{"formula": "PbAl2ZrO6", "sg": "I-42m, #121", "xc": "LDA", "theoretical lowest direct bandgap [eV]": 2.853}
{"formula": "3C-SiC", "xc": "r²SCAN", "theoretical lowest direct bandgap [eV]": 5.061, "observed": "smallest direct gap 6.0 eV (3C, 298 K)"}
{"formula": "HfSn3S8", "case": "2D form", "xc": "HSE06@PBE", "theoretical lowest direct bandgap [eV]": 1.854}
{"formula": "Mg2GeSiN4", "sg": "Pc, #7", "case": "+2% strain along the [100] axis, no transverse cell relaxation", "xc": "HSE06@PBE", "theoretical lowest direct bandgap [eV]": 4.997}
{"formula": "Cs3NbO8", "sg": "I-42m", "case": "on the lattice of Rb3NbO8", "xc": "GGA-PBE", "theoretical lowest direct bandgap [eV]": 3.151}
{"formula": "BaSnZr2O6", "sg": "Cmcm", "xc": "r²SCAN", "theoretical lowest direct bandgap [eV]": 2.908}
{"formula": "Sb2SeTe2", "case": "2D form", "xc": "HSE06", "theoretical lowest direct bandgap [eV]": 1.242}
{"formula": "Li2SiO3", "sg": "Cmc21", "xc": "r²SCAN", "theoretical lowest direct bandgap [eV]": 6.412}
{"formula": "LiICl2", "sg": "R-3m", "case": "at 4.5 GPa", "xc": "LDA", "theoretical lowest direct bandgap [eV]": 1.569}
{"formula": "cubic double perovskite Sr2CaWO6", "xc": "HSE06@PBE", "theoretical lowest direct bandgap [eV]": 4.683, "observed": "Sr2CaWO6 (P21/c): optical gap 3.6 eV (at room temperature, from the onset of optical absorption)"}
{"formula": "ZnGeH6", "sg": "Imma", "xc": "GLLB-SC", "theoretical lowest direct bandgap [eV]": 2.441}
{"formula": "GeSi2O6", "sg": "C222, #21", "case": "biaxially strained by -2.25% in the (001) plane, cell otherwise fixed", "xc": "LDA", "theoretical lowest direct bandgap [eV]": 5.469}
{"formula": "In6P3As2Sb", "sg": "P3m1", "case": "-1.5% biaxial strain in the (0001) plane, other dimensions held", "xc": "PBE0", "theoretical lowest direct bandgap [eV]": 0.632}
{"formula": "La2TaNbO8", "sg": "P2, #3", "case": "+1% strain along the [001] axis, no transverse cell relaxation", "xc": "AM05", "theoretical lowest direct bandgap [eV]": 3.638}
{"formula": "GaAlN2", "sg": "P3m1", "case": "on the lattice of InAlN2", "xc": "WC", "theoretical lowest direct bandgap [eV]": 1.609}
{"formula": "cinnabar-type HgSe", "sg": "P3221, #154", "xc": "GW (G₀W₀@PBE)", "theoretical lowest direct bandgap [eV]": 1.196, "observed": "HgSe (F-43m): band gap 0.0 eV (zero-gap material)"}